{"formula": "CsAcSSe", "sg": "R3m", "xc": "TASK", "m_e* [m_0]": 0.63}
{"formula": "Na2HfI6", "sg": "No. 148", "xc": "LDA", "remark": "doubtful", "m_e* [m_0]": 1.42}
{"formula": "Rb2H2Te", "sg": "No. 15", "xc": "LDA", "m_e* [m_0]": 2.01}
{"formula": "ordered AlP0.5As0.5", "sg": "No. 11", "xc": "LDA", "m_e* [m_0]": 0.19}
{"formula": "ordered K2PtTe0.5Se1.5", "sg": "No. 8", "xc": "GGA-PBEsol", "remark": "doubtful", "m_e* [m_0]": 0.45}
{"formula": "Te2As2S", "sg": "No. 166", "case": "ultrathin sheet, 1-layer", "xc": "HSE06+D3", "m_e* [m_0]": 0.10}
{"formula": "In4AlP3As2", "sg": "I-4m2", "xc": "r²SCAN+D3(BJ)", "m_e* [m_0]": 0.08}
{"formula": "Li3AgF4", "sg": "No. 221", "xc": "optB88-vdW", "m_e* [m_0]": 0.57}
{"formula": "RbScGeBr6", "sg": "P312", "xc": "r²SCAN", "remark": "doubtful", "m_e* [m_0]": 7.96}
{"formula": "Ga2S3", "sg": "Cmc21", "case": "sheet, 2 layers", "xc": "r²SCAN+D3(BJ)", "remark": "doubtful", "m_e* [m_0]": 0.43}
{"formula": "RbTlI2", "sg": "No. 160", "xc": "TASK", "m_e* [m_0]": 0.54}
{"formula": "BaCuAgO2", "sg": "No. 15", "xc": "GGA-PBEsol", "m_e* [m_0]": 0.39}
{"formula": "ZnGa2Se3Te", "sg": "No. 5", "xc": "HSE12", "m_e* [m_0]": 0.18}
{"formula": "Cs2CdGeS3O", "sg": "P1", "xc": "r²SCAN", "m_e* [m_0]": 0.44}
{"formula": "Mg2Pb3S3Se2", "sg": "R3m", "xc": "AM05", "m_e* [m_0]": 0.29}
{"formula": "ordered In0.4Al0.6Sb", "sg": "No. 44", "xc": "rev-vdW-DF2", "m_e* [m_0]": 0.04}
{"formula": "Ca2CdI6", "sg": "P-31m", "xc": "TASK", "m_e* [m_0]": 0.79}
{"formula": "CsHgFCl2", "sg": "No. 11", "xc": "r²SCAN", "m_e* [m_0]": 0.59}
{"formula": "Hf4Pt2NiPdGe4", "sg": "No. 8", "xc": "LDA", "remark": "doubtful", "m_e* [m_0]": 1.07}
{"formula": "Ba2Sr3CaO6", "sg": "No. 5", "xc": "GGA-PBEsol", "remark": "doubtful", "m_e* [m_0]": 0.51}
{"formula": "CsAcTe2", "sg": "No. 166", "xc": "HISS+SOC", "m_e* [m_0]": 0.46}
{"formula": "SnHfS3", "sg": "No. 62", "xc": "GGA-PBEsol", "m_e* [m_0]": 0.58}
{"formula": "wurtzite ZnS", "xc": "r²SCAN", "m_e* [m_0]": 0.20, "lab value": "electron mass = 0.28 m_e (experimental value quoted from Madelung's 1992 compilation)"}
{"formula": "Pb3Nb2O8", "sg": "R-3m", "xc": "mBJ", "m_e* [m_0]": 1.79}
{"formula": "MgTl2SiSe4", "sg": "I-42m", "xc": "TASK", "m_e* [m_0]": 0.35}
{"formula": "GeAs2Te4", "sg": "No. 166", "case": "ultrathin sheet, 1-layer", "xc": "rVV10", "m_e* [m_0]": 0.07}
{"formula": "ordered Al1.5In0.5O3", "sg": "No. 8", "xc": "mBJ", "m_e* [m_0]": 0.43}
{"formula": "MnPt3O8", "sg": "No. 166", "xc": "LDA", "remark": "not the ground state; doubtful", "m_e* [m_0]": 1.29}
{"formula": "LuSc3C3", "sg": "Cc", "xc": "r²SCAN", "m_e* [m_0]": 0.21}
{"formula": "ordered Cs0.5Rb1.5CdSnTe4", "sg": "No. 16", "xc": "GGA-PBEsol", "m_e* [m_0]": 0.31}
{"formula": "In4HfSn2O12", "sg": "No. 1", "xc": "MVS", "m_e* [m_0]": 0.26}
{"formula": "Hg3Zn3Se2S2Te2", "sg": "Cm", "xc": "r²SCAN", "m_e* [m_0]": 0.06}